DFT results

GaAlN2 (space group R3m) by MS2 => theoretical smallest direct gap 2.707 eV
α-Li2O by DFT-HSE06 => theoretical smallest direct gap 7.115 eV
cinnabar HgTe by PBE+D3 => theoretical smallest direct gap 0.480 eV [lab value: HgTe (F-43m): band gap 0 eV (a semimetal, at an unstated temperature)]
Bi2Sb2Se3Te3 (space group Cm) by r2SCAN+D3(BJ) (remark: doubtful: the gap is so narrow that the bands may be crossed or inverted) => theoretical smallest direct gap 0.264 eV
zinc-blende GaP, biaxial ε_∥ = -1%, (001) plane by HSE06@PBE => theoretical smallest direct gap 2.521 eV [lab value: unstrained GaP (zincblende, F-43m): smallest direct gap 2.8 eV (0 K)]
normal spinel Mg2TiO4 (space group Fd-3m) by DFT-PBE => theoretical smallest direct gap 4.403 eV
Mg2STe (space group P4/mmm), at 8 GPa by GW (G₀W₀@PBE) => theoretical smallest direct gap 2.404 eV
WMoO6 (space group Pmma), +3.6% shear strain between [100] and [001] by DFT-PBE => theoretical smallest direct gap 0.189 eV
Mg2ZnO3 (space group P-3m1), biaxial ε_∥ = -2.4%, (0001) plane by GW (G₀W₀@PBE) => theoretical smallest direct gap 5.365 eV
Ga2AlP3 (space group I-4m2), uniaxial strain ∥ [100]: -0.5% by HSE06@PBE => theoretical smallest direct gap 2.510 eV
WMoS4 (space group P-6m2) by PBE0@PBE => theoretical smallest direct gap 2.785 eV [lab value: WMoS4 (alloy, P63/mmc): smallest direct gap 1.85 eV (photoluminescence)]
WMo3Te8 (space group Pmm2), biaxial ε_∥ = -0.8%, (010) plane by HSE06@PBE => theoretical smallest direct gap 1.262 eV
ScBiSb2Te6, two-dimensional crystal by DFT-HSE06 => theoretical smallest direct gap 1.653 eV
epsilon-FeSi (space group P213) by GW (G₀W₀@PBE) (remark: doubtful: the step to a band edge, which was taken from another method's bands, may not hold here) => theoretical smallest direct gap 0.214 eV [lab value: smallest direct gap 0.07 eV (cubic FeSi (B20), single crystal, 7 K, spectroscopic ellipsometry)]
W3MoSe8 (space group Imm2), +1.6% biaxial strain in the (010) plane by PBE+D3(BJ) => theoretical smallest direct gap 1.262 eV
w-AlN, biaxial ε_∥ = -0.75%, (0001) plane by HSE03 => theoretical smallest direct gap 5.454 eV [lab value: unstrained AlN (wurtzite, P63mc): band gap 6.0 eV (300 K)]